Calculated properties

Task: estimate the PBE result for orthorhombic B4InTa in Pmmm (remark: without LO-TO splitting).
Answer: maximum zone-center phonon frequency (no LO-TO splitting) 916 cm⁻¹

Task: estimate the PBE result for orthorhombic TiSiO4 (titanium orthosilicate) in Cmmm (+0.8% uniaxial strain parallel to [100]) (remark: without LO-TO splitting).
Answer: maximum zone-center phonon frequency (no LO-TO splitting) 822 cm⁻¹

Task: estimate the PET-OMat-S (machine-learned potential) result for orthorhombic NiPdPtSi6 in Imm2 (remark: without LO-TO splitting).
Answer: maximum zone-center phonon frequency (no LO-TO splitting) 371 cm⁻¹

Q: What does PBEsol give for an isolated sheet of ordered GaSe0.5S0.5 (in-plane εxx = εyy = +1.5%) (remark: without LO-TO splitting)?
A: The maximum zone-center phonon frequency (no LO-TO splitting) is 336 cm⁻¹.

As measured, CuS (P63/mmc) has a highest zone-centre phonon of 475 cm⁻¹ (film, Raman spectroscopy).
Task: estimate the r2SCAN result for cubic CuS (copper(II) sulfide) in F-43m (remark: without LO-TO splitting).
Answer: maximum zone-center phonon frequency (no LO-TO splitting) 274 cm⁻¹

Task: estimate the PBE result for cubic Ir2TiZn in Fm-3m (under biaxial strain of -1.6% in the (111) plane) (remark: without LO-TO splitting).
Answer: maximum zone-center phonon frequency (no LO-TO splitting) 254 cm⁻¹

Task: estimate the revPBE result for SnZnO2 in P3m1 (remark: without LO-TO splitting).
Answer: maximum zone-center phonon frequency (no LO-TO splitting) 466 cm⁻¹

Q: What does PBE give for RuSi2 in Fm-3m (on the lattice of CoSi2) (remark: without LO-TO splitting)?
A: The maximum zone-center phonon frequency (no LO-TO splitting) is 386 cm⁻¹.

Task: estimate the PET-OMAD-S (machine-learned potential) result for cubic BiCs2F6Tl in Fm-3m (remark: without LO-TO splitting).
Answer: maximum zone-center phonon frequency (no LO-TO splitting) 455 cm⁻¹

Task: estimate the GFN1-xTB (tight binding) result for orthorhombic ordered GaP0.25As0.75 in Amm2 (under biaxial strain of +3% in the (001) plane, other dimensions fixed) (remark: without LO-TO splitting).
Answer: maximum zone-center phonon frequency (no LO-TO splitting) 263 cm⁻¹

Task: estimate the optB88-vdW result for beta-lithium antimonide (remark: without LO-TO splitting).
Answer: maximum zone-center phonon frequency (no LO-TO splitting) 331 cm⁻¹

As measured, unstrained MgSiN2 (wurtzite-derived orthorhombic, Pna21) has a highest zone-centre phonon of 1026 cm⁻¹ (powder, Raman).
Task: estimate the PBEsol result for trigonal MgSiN2 (magnesium silicon nitride) in P3m1 (with the lattice vectors of MgGeN2) (remark: without LO-TO splitting).
Answer: maximum zone-center phonon frequency (no LO-TO splitting) 979 cm⁻¹

Measurements on InN (F-43m) find a highest zone-centre phonon of 457 cm⁻¹ (film, Raman scattering).
Q: What does TPSS give for wurtzite InN in P63mc (remark: without LO-TO splitting)?
A: The maximum zone-center phonon frequency (no LO-TO splitting) is 553 cm⁻¹.

Task: estimate the MACE-MPA-0 (machine-learned potential) result for cubic MoRuTaW in F-43m (remark: without LO-TO splitting).
Answer: maximum zone-center phonon frequency (no LO-TO splitting) 214 cm⁻¹

Task: estimate the PBEsol result for rhombohedral ordered In0.25Ga0.75P in R3m (under biaxial strain of -1.5% in the (0001) plane) (remark: without LO-TO splitting).
Answer: maximum zone-center phonon frequency (no LO-TO splitting) 384 cm⁻¹

Task: estimate the PBEsol result for tetragonal CoNiSi4 in P4/mmm (remark: without LO-TO splitting).
Answer: maximum zone-center phonon frequency (no LO-TO splitting) 429 cm⁻¹

Task: estimate the PET-OMat-S (machine-learned potential) result for monoclinic C4CrTaV2 in C2/m (remark: without LO-TO splitting).
Answer: maximum zone-center phonon frequency (no LO-TO splitting) 738 cm⁻¹

Q: What does PBEsol give for cubic NiSiTa in F-43m (remark: without LO-TO splitting)?
A: The maximum zone-center phonon frequency (no LO-TO splitting) is 310 cm⁻¹.

Task: estimate the MEAM (force field) result for osbornite (titanium nitride) (+1% uniaxial strain parallel to [001]) (remark: without LO-TO splitting).
Answer: maximum zone-center phonon frequency (no LO-TO splitting) 483 cm⁻¹

As measured, unstrained GeO2 (rutile, P42/mnm) has a highest zone-centre phonon of 870 cm⁻¹ (B2g Raman).
Task: estimate the PBE+D3(BJ)-ATM result for rutile germanium dioxide (under biaxial strain of -0.5% in the (001) plane) (remark: without LO-TO splitting).
Answer: maximum zone-center phonon frequency (no LO-TO splitting) 814 cm⁻¹

Task: estimate the PET-OMat-S (machine-learned potential) result for Li2TaAsO6 in R3 (remark: without LO-TO splitting).
Answer: maximum zone-center phonon frequency (no LO-TO splitting) 843 cm⁻¹

Q: What does MACE-MPA-0 (machine-learned potential) give for trigonal AsGaP2Sb2 in P3m1 (remark: without LO-TO splitting)?
A: The maximum zone-center phonon frequency (no LO-TO splitting) is 327 cm⁻¹.

Q: What does PBEsol give for cubic MgZr in Pm-3m (remark: without LO-TO splitting)?
A: The maximum zone-center phonon frequency (no LO-TO splitting) is 270 cm⁻¹.

Experiment gives Sn (β-Sn, I41/amd) a highest zone-centre phonon of 126.6 cm⁻¹ (Γ5 mode, zero-pressure value of fit to pressure data, Raman spectroscopy).
Task: estimate the GFN1-xTB (tight binding) result for Sn in P63/mmc (remark: without LO-TO splitting).
Answer: maximum zone-center phonon frequency (no LO-TO splitting) 221 cm⁻¹